DFT results

V₁₄N₁₅ (P6̄m2, no. 187) was studied in r²SCAN, where its theoretical Eg equals 0.00 eV. TaNiGa (F-43m) was studied in HSE06, where its theoretical Eg equals 0.46 eV. Ca4HfTi3O12 (P21/c) was studied in HSE06, where its theoretical Eg equals 4.25 eV. Within HSE06, MgCoCrO₄ (Imma, no. 74) is found to have a theoretical Eg of 3.48 eV. NdSm₂Ta₃O₁₂ (C2/c, no. 15) was studied in r²SCAN (remark: 4f levels left out), where its theoretical Eg equals 4.59 eV. Within r²SCAN, BaAl3Si (P4/nmm) is found to have a theoretical Eg of 0.00 eV. Within r²SCAN+rVV10, YAl₃C₃ (P6₃/mmc, no. 194) is found to have a theoretical Eg of 0.20 eV. Within DD-r²SCANH with spin-orbit coupling, AgVF₆ (C2/m, no. 12) is found to have a theoretical Eg of 2.81 eV. Be₄Zn₂As₂Te₃ (I4̄m2, no. 119) was studied in r²SCAN, where its theoretical Eg equals 0.86 eV. ordered Ge₀.₁Si₀.₉ (P4̄, no. 81) was studied in HSE06, where its theoretical Eg equals 1.11 eV. Within HSE06, CaTe (P6₃/mmc, no. 194) is found to have a theoretical Eg of 2.46 eV. Experiment gives CaTe (Fm-3m) an optical gap of 4.1 eV. K₇Ga₉S₁₆ (P1, no. 1) was studied in HSE06, where its theoretical Eg equals 3.46 eV. BN (P6₃/mmc, no. 194) was studied in HSE06+D3, where its theoretical Eg equals 4.86 eV. Experimentally, BN (P63/mmc) has a band gap of 6.4 eV (hexagonal, approximate). Within HSE06, CsThCuPo3 (Cmcm) is found to have a theoretical Eg of 1.41 eV. In₃AsSe₆ (P1̄, no. 2) was studied in HSE06, where its theoretical Eg equals 1.41 eV. Within HSE06+D3, wurtzite CdS (P6₃mc, no. 186) is found to have a theoretical Eg of 2.28 eV. Experiment gives it a band gap of 2.5 eV (298 K). Within r²SCAN+rVV10, SnN₂ (Pa3̄, no. 205) is found to have a theoretical Eg of 1.63 eV. Within HSE06, Ag₂CdSiSe₂S₂ (C2, no. 5) is found to have a theoretical Eg of 1.70 eV. Within r²SCAN, HfMn6Sn6 (P6/mmm) is found to have a theoretical Eg of 0.00 eV. Pb₁₇PdTi₆O₃₆ (Cm, no. 8) was studied in HSE06, where its theoretical Eg equals 1.44 eV. CaCu₃Pt₄O₁₂ (Im3̄, no. 204) was studied in r²SCAN+U, where its theoretical Eg equals 0.82 eV. VWO₅ (Pnma, no. 62) was studied in HSE06, where its theoretical Eg equals 2.87 eV. Within r²SCAN, CsInO₂ (I4̄2d, no. 122) is found to have a theoretical Eg of 2.48 eV. Within HSE06, KNaAl₂Te₂S₂ (C2/c, no. 15) is found to have a theoretical Eg of 3.37 eV.